r²SCAN+rVV10 gives CrInTe2 (R-3m, No. 166) a Vzz at the In nucleus of -0.91 ×10²¹ V/m², a ηQ(In) of 0.00, a magnitude of e²qQ/h at the In site of 17.1 MHz, a frequency of the uppermost In NQR line of 2.84 MHz, a Vzz at the Cr nucleus of 0.93 ×10²¹ V/m² and a ηQ(Cr) of 0.00. r²SCAN predicts that SrAuGe (P63/mmc) has a Vzz at the Sr nucleus of -2.14 ×10²¹ V/m², a ηQ(Sr) of 0.00, a magnitude of e²qQ/h at the Sr site of 15.8 MHz, a frequency of the uppermost Sr NQR line of 2.63 MHz, a Vzz at the Ge nucleus of -1.73 ×10²¹ V/m² and a ηQ(Ge) of 0.00. r²SCAN gives Rh2RuSc4Sn (R-3m, No. 166) a Vzz at the Sn nucleus of 2.02 ×10²¹ V/m² and a ηQ(Sn) of 0.00. r²SCAN+rVV10 predicts that Mo2S4Se2W (P3m1, No. 156) has a Vzz at the W nucleus of -14.0 ×10²¹ V/m² and a ηQ(W) of 0.00. r²SCAN+rVV10 predicts that KTe5Tl (Cm, No. 8) has a Vzz at the K nucleus of -0.74 ×10²¹ V/m², a ηQ(K) of 0.50, a magnitude of e²qQ/h at the K site of 1.08 MHz, a frequency of the uppermost K NQR line of 0.561 MHz, a Vzz at the Tl nucleus of 7.54 ×10²¹ V/m² and a ηQ(Tl) of 0.94. r²SCAN+U gives Ba5Ni4O21Y8 (I4/m, No. 87) a Vzz at the Ni nucleus of 5.55 ×10²¹ V/m², a ηQ(Ni) of 0.02, a magnitude of e²qQ/h at the Ni site of 21.7 MHz and a frequency of the uppermost Ni NQR line of 10.9 MHz. r²SCAN predicts that Sc2Se4Y (Cmcm, No. 63) has a Vzz at the Y nucleus of 7.83 ×10²¹ V/m², a ηQ(Y) of 0.81, a Vzz at the Sc nucleus of 0.49 ×10²¹ V/m², a ηQ(Sc) of 0.52, a magnitude of e²qQ/h at the Sc site of 2.62 MHz and a frequency of the uppermost Sc NQR line of 0.546 MHz. r²SCAN+U predicts that Br8Na2NpPb (P2/m, No. 10) has a Vzz at the Na nucleus of 0.68 ×10²¹ V/m², a ηQ(Na) of 0.09, a magnitude of e²qQ/h at the Na site of 1.71 MHz, a frequency of the uppermost Na NQR line of 0.854 MHz, a Vzz at the Pb nucleus of -33.2 ×10²¹ V/m² and a ηQ(Pb) of 0.24. r²SCAN predicts that YFe2GeC (Cmcm) has a Vzz at the Y nucleus of 5.64 ×10²¹ V/m², a ηQ(Y) of 0.09, a Vzz at the Fe nucleus of -3.60 ×10²¹ V/m², a ηQ(Fe) of 0.75, a Vzz at the Ge nucleus of 4.70 ×10²¹ V/m² and a ηQ(Ge) of 0.85. r²SCAN gives Ag2IrY8 (C2/m, No. 12) a Vzz at the Ag nucleus of -9.56 ×10²¹ V/m² and a ηQ(Ag) of 0.53. r²SCAN gives α-cristobalite O2Si a Vzz at the Si nucleus of -0.35 ×10²¹ V/m², a ηQ(Si) of 0.97, a Vzz at the O nucleus of 9.15 ×10²¹ V/m², a ηQ(O) of 0.16, a magnitude of e²qQ/h at the O site of 5.66 MHz and a frequency of the uppermost O NQR line of 1.69 MHz. In experiments on O2Si (P41212), the field gradient asymmetry is 0.125 (for O) and the quadrupole coupling is 5.3 MHz (for O, for ¹⁷O). r²SCAN gives AlFe4Y4 (C2/m, No. 12) a Vzz at the Al nucleus of 3.26 ×10²¹ V/m², a ηQ(Al) of 0.31, a magnitude of e²qQ/h at the Al site of 11.6 MHz and a frequency of the uppermost Al NQR line of 3.41 MHz. r²SCAN gives HNaO4S (P21/c, No. 14) a Vzz at the Na nucleus of 0.40 ×10²¹ V/m², a ηQ(Na) of 0.87, a magnitude of e²qQ/h at the Na site of 1.01 MHz, a frequency of the uppermost Na NQR line of 0.565 MHz, a Vzz at the H nucleus of 2.89 ×10²¹ V/m² and a ηQ(H) of 0.16. r²SCAN predicts that ZrAu2Zn (Pmmn) has a Vzz at the Zr nucleus of -0.51 ×10²¹ V/m², a ηQ(Zr) of 0.25, a magnitude of e²qQ/h at the Zr site of 2.18 MHz, a frequency of the uppermost Zr NQR line of 0.647 MHz, a Vzz at the Zn nucleus of -0.68 ×10²¹ V/m² and a ηQ(Zn) of 0.09. r²SCAN gives Ti3Ni2Pt (P2/m) a Vzz at the Ni nucleus of 1.77 ×10²¹ V/m², a ηQ(Ni) of 0.51, a magnitude of e²qQ/h at the Ni site of 6.92 MHz and a frequency of the uppermost Ni NQR line of 3.61 MHz. r²SCAN+U predicts that CrF6KMn (P-31c, No. 163) has a Vzz at the K nucleus of -1.27 ×10²¹ V/m², a ηQ(K) of 0.00, a magnitude of e²qQ/h at the K site of 1.85 MHz, a frequency of the uppermost K NQR line of 0.926 MHz, a Vzz at the Mn nucleus of 2.83 ×10²¹ V/m² and a ηQ(Mn) of 0.00. r²SCAN gives La2HfRh4As3 (P-4m2) a Vzz at the La nucleus of 2.93 ×10²¹ V/m², a ηQ(La) of 0.73, a magnitude of e²qQ/h at the La site of 14.6 MHz, a frequency of the uppermost La NQR line of 2.95 MHz, a Vzz at the Hf nucleus of 10.5 ×10²¹ V/m² and a ηQ(Hf) of 0.00. r²SCAN predicts that SC16 AsGa (Pa-3, No. 205) has a Vzz at the Ga nucleus of -2.57 ×10²¹ V/m², a ηQ(Ga) of 0.00, a magnitude of e²qQ/h at the Ga site of 10.6 MHz, a frequency of the uppermost Ga NQR line of 5.31 MHz, a Vzz at the As nucleus of -7.51 ×10²¹ V/m² and a ηQ(As) of 0.00. r²SCAN gives Ba2F6Hg (Immm, No. 71) a Vzz at the Ba nucleus of -2.45 ×10²¹ V/m², a ηQ(Ba) of 0.67, a magnitude of e²qQ/h at the Ba site of 14.0 MHz and a frequency of the uppermost Ba NQR line of 7.49 MHz. r²SCAN gives CrN4Zn3 (Pmn21, No. 31) a Vzz at the Cr nucleus of 0.61 ×10²¹ V/m², a ηQ(Cr) of 0.83, a magnitude of e²qQ/h at the Cr site of 2.22 MHz and a frequency of the uppermost Cr NQR line of 1.23 MHz. r²SCAN gives CuPt5W4 (P4/mmm, No. 123) a Vzz at the Cu nucleus of 2.72 ×10²¹ V/m², a ηQ(Cu) of 0.00, a magnitude of e²qQ/h at the Cu site of 14.5 MHz and a frequency of the uppermost Cu NQR line of 7.24 MHz. r²SCAN+U predicts that Ba4FeNbO8 (P21/c, No. 14) has a Vzz at the Fe nucleus of -5.15 ×10²¹ V/m², a ηQ(Fe) of 0.89, a Vzz at the Nb nucleus of 2.68 ×10²¹ V/m², a ηQ(Nb) of 0.80, a magnitude of e²qQ/h at the Nb site of 20.7 MHz and a frequency of the uppermost Nb NQR line of 3.27 MHz. r²SCAN predicts that AgNbO6W (P-31c, No. 163) has a Vzz at the W nucleus of 0.78 ×10²¹ V/m², a ηQ(W) of 0.00, a Vzz at the O nucleus of 2.15 ×10²¹ V/m², a ηQ(O) of 0.27, a magnitude of e²qQ/h at the O site of 1.33 MHz and a frequency of the uppermost O NQR line of 0.394 MHz. r²SCAN gives K2BiNpO6 (Fm-3m) a Vzz at the K nucleus of 0.00 ×10²¹ V/m², a Vzz at the Bi nucleus of 0.00 ×10²¹ V/m², a Vzz at the Np nucleus of 0.00 ×10²¹ V/m², a Vzz at the O nucleus of 5.96 ×10²¹ V/m², a ηQ(O) of 0.00 and a magnitude of e²qQ/h at the O site of 3.69 MHz.